First-principles data

Crystal, Symmetry, Case, Functional, Remark, Result, measured
S2 Sb2 Se1, R-3m, -, "r²SCAN+D4, harmonic", -, "r2SCAN frequency of the lowest optical mode at Γ (negative values denote imaginary frequencies) 53 1/cm; max. phonon frequency at q = 0 (r2SCAN, without NAC) 281 1/cm; lowest cell-doubling phonon frequency (r2SCAN, negative if imaginary) -48 1/cm; r²SCAN minimum phonon frequency (negative if imaginary, otherwise set to 0) -48 1/cm; maximum phonon wavenumber at the r2SCAN level 281 1/cm", -
C2 Nd24 O35, P-1, -, HSE, 4f levels left out, calculated band-gap energy 4.6 eV, -
cubic Mg2Sn, -, -, r²SCAN, -, shear modulus μ 36 GPa; elastic modulus 87 GPa, "shear modulus 34.2 GPa (single crystal, isotropic average of measured single-crystal elastic constants)"
Mg1 O4 V2, I4_1/a, -, r²SCAN+U, -, shear modulus μ 71 GPa; elastic modulus 188 GPa, -
H1 O3 Sb1, P-1, "scheme: MBD-FI, parts: layers", HSE06+TS (on r²SCAN+D4's structures), -, E_exf (HSE06+TS) 35.1 meV/Å², -
LiMgVO4, R-3, -, r²SCAN+U, -, net magnetization 0.0 Bohr magnetons per atom, -
(312) Ge2 Zr5 surface, C2/c, -, r²SCAN, perhaps lowered by a distortion, γ_surf 1.7 J/m², -
Ba2 Ca1 Sn1 Te4, Ama2, -, HSE, -, net magnetization 0.0 Bohr magnetons per atom, -
(10-11) Eu2 Pd6 Si1 surface, R-3m, -, r²SCAN, -, work function φ 3.8 eV, -
O3-NaScO2, -, -, r²SCAN, -, ρ 3.56 g/cm³; crystal binding energy relative to isolated atoms 5.81 eV per atom, -
Rh2InBi2, P-3m1, -, GGA-PBEsol, -, mean atomic volume 22 Å^3/atom, -
AgTa3V2O13, R-3c, -, r²SCAN+rVV10, -, mean atomic volume 12 Å^3/atom, -
Lu1 N2 Sc1, R-3m, -, DD-r²SCANH with spin-orbit coupling, -, DD-r²SCANH E_g(min. direct) − E_g(fundamental) 0.83 eV, -
Sb1 Sn1 Te3, R3m, -, r²SCAN, -, mean atomic volume 33 Å^3/atom, -
(110) Al3 In3 S8 Si1 surface, P222, -, r²SCAN+rVV10, may be polar, γ_surf 0.6 J/m², -
S1 Ta2 Te3, P-3m1, -, r²SCAN+rVV10, -, mean atomic volume 26 Å^3/atom, -
HfV(PO4)3, R-3, -, r²SCAN, -, heat of formation -2.7 eV per atom, -
B16 Cd2 Pb1 Ti10, Immm, -, r²SCAN, -, calculated band-gap energy 0.0 eV, -
Ag7 F32 Gd1 O8 Ti1 V7, P1, -, r²SCAN, the magnetic order is undecided, maximum on-site magnetic moment 6.85 Bohr magnetons; net magnetization 0.12 T; energy gain of the FM state over the most stable alternative spin configuration 0.0 meV per magnetic atom, -
CaNiGe2O6, C2/c, -, r²SCAN+U, -, shear modulus μ 55 GPa; elastic modulus 143 GPa, -
As2 Cd1 Pd3 Zr3, Imm2, -, r²SCAN+rVV10, -, net magnetization 0.0 Bohr magnetons per atom, -
Ga1 K1 Ta3 Te4 W1, Immm, -, r²SCAN+rVV10, -, ρ 8.37 g/cm³; crystal binding energy relative to isolated atoms 5.19 eV per atom; density of states at the Fermi level 0.232 per eV per atom, -
(310) Al5 As3 Se3 surface, Cm, -, r²SCAN+rVV10, may be polar, γ_surf 0.8 J/m², -
kesterite Cu2ZnGeS4, I-4, -, HSE, -, calculated band-gap energy 1.9 eV, "band gap 2.25 eV (single crystal, spectroscopic ellipsometry at room temperature)"